crystal & symmetry & functional & result & lab value \\
\hline
Ga$_2$MgS$_2$Se$_2$ & R-3m, rhombohedral & r²SCAN+rVV10 shifted to the HSE06 gap & long-wavelength limit of the optical refractive index n$_∞$ 2.41; ε$_∞$ 5.81; 589 nm refractive index 2.55; long-wavelength birefringence 0.027; birefringence Δn at 589 nm 0.011; absorption threshold for vertical transitions at α = 1 μm⁻¹ 3.00 eV & - \\
O$_5$SrUZn & C2/c, monoclinic & r²SCAN shifted to the HSE06 gap & long-wavelength limit of the optical refractive index n$_∞$ 1.95; ε$_∞$ 3.79; 589 nm refractive index 2.00; long-wavelength birefringence 0.069; birefringence Δn at 589 nm 0.068; V$_d$ 27 & - \\
LaScO$_3$ (lanthanum scandate) & P6$_3$/mmc, hexagonal & r²SCAN shifted to the HSE06 gap & long-wavelength limit of the optical refractive index n$_∞$ 1.96; ε$_∞$ 3.83; 589 nm refractive index 1.99; long-wavelength birefringence 0.018; birefringence Δn at 589 nm 0.020; V$_d$ 39 & LaScO3 (Pnma): refractive index 2.15 (film, ellipsometry at 400 nm) \\
Cs2AgCrCl6 & Fm-3m & r²SCAN+U+rVV10 shifted to the HSE06 gap & long-wavelength limit of the optical refractive index n$_∞$ 1.96; ε$_∞$ 3.84; 589 nm refractive index 2.06; V$_d$ 9.9; absorption threshold for vertical transitions at α = 1 μm⁻¹ 3.33 eV; computed energy difference ΔE (absorption onset minus band gap) 0.45 eV & - \\
SrSnSeS & Pmm2 & r²SCAN+rVV10 shifted to the HSE06 gap & long-wavelength limit of the optical refractive index n$_∞$ 3.40; ε$_∞$ 11.5; 589 nm refractive index 3.61; long-wavelength birefringence 0.872; birefringence Δn at 589 nm 1.397; absorption threshold for vertical transitions at α = 1 μm⁻¹ 0.63 eV & - \\
C$_6$H$_8$I$_4$N$_4$Pb & C2/c, monoclinic & r²SCAN+rVV10 shifted to the HSE06 gap & long-wavelength limit of the optical refractive index n$_∞$ 2.15; ε$_∞$ 4.64; 589 nm refractive index 2.36; long-wavelength birefringence 0.258; birefringence Δn at 589 nm 0.335; absorption threshold for vertical transitions at α = 1 μm⁻¹ 2.66 eV & - \\
BiLa$_3$Mn$_8$O$_{20}$ & Pm, monoclinic & r²SCAN+U shifted to the HSE06 gap & long-wavelength limit of the optical refractive index n$_∞$ 2.33; ε$_∞$ 5.41; 589 nm refractive index 2.45; long-wavelength birefringence 0.157; birefringence Δn at 589 nm 0.178; V$_d$ 13 & - \\
AgBO$_2$ (silver metaborate) & I-42d, tetragonal & r²SCAN shifted to the HSE06 gap & long-wavelength limit of the optical refractive index n$_∞$ 2.00; ε$_∞$ 3.98; 589 nm refractive index 2.03; long-wavelength birefringence 0.002; birefringence Δn at 589 nm 0.002; V$_d$ 36 & - \\
YFeW2O8 & P-1 & r²SCAN+U shifted to the HSE06 gap & long-wavelength limit of the optical refractive index n$_∞$ 2.31; ε$_∞$ 5.33; 589 nm refractive index 2.45; long-wavelength birefringence 0.198; birefringence Δn at 589 nm 0.213; absorption threshold for vertical transitions at α = 1 μm⁻¹ 1.37 eV & - \\
MnNa$_2$O$_8$S$_2$ & C2/c, monoclinic & r²SCAN+U shifted to the HSE06 gap & long-wavelength limit of the optical refractive index n$_∞$ 1.59; ε$_∞$ 2.53; 589 nm refractive index 1.60; long-wavelength birefringence 0.010; birefringence Δn at 589 nm 0.011; V$_d$ 74 & - \\
SrMg2Bi2 & I4/mmm & r²SCAN+rVV10 shifted to the HSE06 gap & long-wavelength limit of the optical refractive index n$_∞$ 3.79; ε$_∞$ 14.4; 589 nm refractive index 4.62; long-wavelength birefringence 0.750; birefringence Δn at 589 nm 0.633; absorption threshold for vertical transitions at α = 1 μm⁻¹ 0.84 eV & - \\
AlSiPS & P3m1 & r²SCAN+rVV10 shifted to the HSE06 gap & long-wavelength limit of the optical refractive index n$_∞$ 2.64; ε$_∞$ 6.97; 589 nm refractive index 2.84; long-wavelength birefringence 0.235; birefringence Δn at 589 nm 0.286; absorption threshold for vertical transitions at α = 1 μm⁻¹ 2.76 eV & - \\
Cl$_2$F$_2$Fr$_2$Hg & I4/mmm, tetragonal & r²SCAN+rVV10 shifted to the HSE06 gap & long-wavelength limit of the optical refractive index n$_∞$ 1.73; ε$_∞$ 3.01; 589 nm refractive index 1.76; long-wavelength birefringence 0.109; birefringence Δn at 589 nm 0.119; V$_d$ 36 & - \\
ordered Mg$_{0.75}$Cd$_{0.25}$S & P-43m, cubic & r²SCAN shifted to the HSE06 gap & long-wavelength limit of the optical refractive index n$_∞$ 2.04; ε$_∞$ 4.17; 589 nm refractive index 2.11; V$_d$ 21; absorption threshold for vertical transitions at α = 1 μm⁻¹ 3.79 eV; computed energy difference ΔE (absorption onset minus band gap) 0.01 eV & - \\
Na3YU2Se6 & C2/m & r²SCAN+rVV10 shifted to the HSE06 gap & long-wavelength limit of the optical refractive index n$_∞$ 2.73; ε$_∞$ 7.47; 589 nm refractive index 2.24; long-wavelength birefringence 0.677; birefringence Δn at 589 nm 0.259; absorption threshold for vertical transitions at α = 1 μm⁻¹ 1.12 eV & - \\
K2USn2S6 & C2/m & r²SCAN+rVV10 shifted to the HSE06 gap & long-wavelength limit of the optical refractive index n$_∞$ 2.68; ε$_∞$ 7.20; 589 nm refractive index 3.67; long-wavelength birefringence 0.648; birefringence Δn at 589 nm 2.014; absorption threshold for vertical transitions at α = 1 μm⁻¹ 1.91 eV & - \\
Pd$_2$P$_2$O$_7$ (palladium pyrophosphate) & C2/c, monoclinic & r²SCAN shifted to the HSE06 gap & long-wavelength limit of the optical refractive index n$_∞$ 1.94; ε$_∞$ 3.77; 589 nm refractive index 2.03; long-wavelength birefringence 0.138; birefringence Δn at 589 nm 0.174; V$_d$ 12 & - \\
Ba2Zn2B6O13 & P-1 & r²SCAN shifted to the HSE06 gap & long-wavelength limit of the optical refractive index n$_∞$ 1.65; ε$_∞$ 2.74; 589 nm refractive index 1.67; long-wavelength birefringence 0.069; birefringence Δn at 589 nm 0.072; V$_d$ 67 & - \\
AsBSi$_2$ & I-42d, tetragonal & r²SCAN shifted to the HSE06 gap & long-wavelength limit of the optical refractive index n$_∞$ 3.23; ε$_∞$ 10.5; 589 nm refractive index 3.53; long-wavelength birefringence 0.137; birefringence Δn at 589 nm 0.189; absorption threshold for vertical transitions at α = 1 μm⁻¹ 2.60 eV & - \\
C$_9$H$_{12}$N$_4$O & P2$_1$, monoclinic & r²SCAN+rVV10 shifted to the HSE06 gap & long-wavelength limit of the optical refractive index n$_∞$ 1.74; ε$_∞$ 3.01; 589 nm refractive index 1.77; long-wavelength birefringence 0.098; birefringence Δn at 589 nm 0.109; V$_d$ 26 & - \\
Na$_2$Se$_4$Si & C2/m, monoclinic & r²SCAN+rVV10 shifted to the HSE06 gap & long-wavelength limit of the optical refractive index n$_∞$ 2.37; ε$_∞$ 5.61; 589 nm refractive index 2.72; long-wavelength birefringence 0.554; birefringence Δn at 589 nm 0.950; absorption threshold for vertical transitions at α = 1 μm⁻¹ 2.18 eV & - \\
FeKMn$_3$O$_8$ & Cm, monoclinic & r²SCAN+U shifted to the HSE06 gap & long-wavelength limit of the optical refractive index n$_∞$ 2.41; ε$_∞$ 5.81; 589 nm refractive index 2.57; long-wavelength birefringence 0.168; birefringence Δn at 589 nm 0.183; absorption threshold for vertical transitions at α = 1 μm⁻¹ 2.95 eV & - \\
KLi$_2$NaO$_8$S$_2$ & P2$_1$2$_1$2$_1$, orthorhombic & r²SCAN shifted to the HSE06 gap & long-wavelength limit of the optical refractive index n$_∞$ 1.52; ε$_∞$ 2.30; 589 nm refractive index 1.53; long-wavelength birefringence 0.004; birefringence Δn at 589 nm 0.004; V$_d$ 87 & - \\
C$_8$H$_{18}$N$_{12}$ & P-1, triclinic & r²SCAN+rVV10 shifted to the HSE06 gap & long-wavelength limit of the optical refractive index n$_∞$ 1.65; ε$_∞$ 2.74; 589 nm refractive index 1.68; long-wavelength birefringence 0.195; birefringence Δn at 589 nm 0.207; V$_d$ 47 & - \\